DFT results

According to SCAN, V2C [Pbcn] has a volume of 10.7 Å³/atom. In the lab, it shows a volume of 10.99 Å³/atom (diffraction).
According to HSEsol, skutterudite EuRu₄Sb₁₂ has a volume of 23.0 Å³/atom.
At the r²SCAN, at 300 K with vibrations level, scheelite-type lithium gadolinium tetrafluoride shows a volume of 12.6 Å³/atom.
According to HSEsol, tetragonal titanium dodecaberyllide has a volume of 8.4 Å³/atom.